Simulation summary

Q: What does LDA give for monoclinic Pt4S3Se4Te (#8)?
A: The density of states N(E) averaged over approximately E_F ± 0.4 eV is 0.320 states/eV per atom.

Task: estimate the rSCAN result for strontium dicarbide-II (uniaxial [001] strain of -3%).
Answer: calculated band gap 2.62 eV

Q: What does PBE+D3(BJ) give for trigonal VPd2Te4Se2 (#156)?
A: The cell volume per atom is 22.6 Å³ per atom.

When unstrained Mn3GaC (Pm-3m) is measured, the ordered moment is 1.8 μB (for Mn, neutron diffraction).
Q: What does PBE give for antiperovskite Mn3GaC (#221) (lattice fixed to that of Mn3GaN)?
A: The density of states N(E) averaged over approximately E_F ± 0.2 eV is 0.709 states/eV per atom, the spin polarization P close to the Fermi level is -39.56 % and the maximum atom-resolved spin moment is 1.167 μB.

Task: estimate the r²SCAN result for rhombohedral CaZnO2 (#160).
Answer: cell volume per atom 14.5 Å³ per atom

Experimentally, unstrained CrVO4 (phase II) has a band gap of 2.6 eV.
Task: estimate the PBE result for orthorhombic CrVO4 (chromium orthovanadate) (#65) (uniaxial [001] strain of -2%).
Answer: calculated band gap 0.00 eV

Q: What does MACE-MPA-0 (machine-learned potential) give for monoclinic ScCu4In3O8 (#12) ((001) plane strained biaxially by +1.6%)?
A: The cell volume per atom is 14.3 Å³ per atom.

Q: What does MACE-MPA-0 (machine-learned potential) give for CuCdSn2O6 (R3)?
A: The elastic modulus C11 is 218.3 GPa, the elastic modulus C12 is 139.9 GPa, the elastic modulus C13 is 80.27 GPa, the elastic modulus C33 is 153.4 GPa and the elastic modulus C44 is -12.86 GPa.

Q: What does r²SCAN+D3(BJ) give for WSTe (R3m)?
A: The calculated minimum direct band gap is 1.671 eV.

Task: estimate the PBEsol result for trigonal GaAl2B3Sb6 (#156).
Answer: K_0 68 GPa

Task: estimate the rVV10 result for tetragonal PbCdS2 (#123).
Answer: density ρ 6.534 g cm⁻³, average nearest-neighbor distance ⟨d_NN⟩ 2.898 angstrom, lattice parameter a 4.102 angstrom, unit-cell parameter c 5.796 angstrom and average Pb-site bond length (6 nearest neighbors) 2.900 angstrom

Task: estimate the PBE result for hexagonal ZrSiC2 (#186).
Answer: calculated minimum direct band gap 0.697 eV

Task: estimate the LDA result for HgZn5Se2Te4 (P3m1) (remark: doubtful: the gap is so narrow that the bands may be inverted).
Answer: directional harmonic mean hole mass ⟨1/m_h*⟩⁻¹ 0.130 m₀

Q: What does bond-order (force field) give for wurtzite CdSe (P63mc) (+0.8% biaxial strain in the (0001) plane)?
A: The minimum optical phonon frequency ω_min at the Γ point (imaginary modes negative) is 54.04 cm-1.

Task: estimate the PBE result for a sheet of SnGeS2TeSe (+2% uniaxial strain in its plane, at right angles to a shortest lattice vector).
Answer: lattice parameter a 3.635 angstrom, b lattice parameter 13.24 angstrom, average nearest-neighbor distance ⟨d_NN⟩ 2.582 angstrom, thickness d from the bottommost to the topmost atom 3.930 angstrom, shortest Te–neighbor distance in the first coordination shell 2.840 angstrom and maximum distance from Te to its first-shell neighbors 2.965 angstrom

Task: estimate the r²SCAN+D3(BJ) result for orthorhombic silicon diphosphide (#55) (under +1.5% shear between [010] and [001]).
Answer: average nearest-neighbor distance ⟨d_NN⟩ 2.241 angstrom, shortest P–neighbor distance in the first coordination shell 2.233 angstrom and maximum distance from P to its first-shell neighbors 2.327 angstrom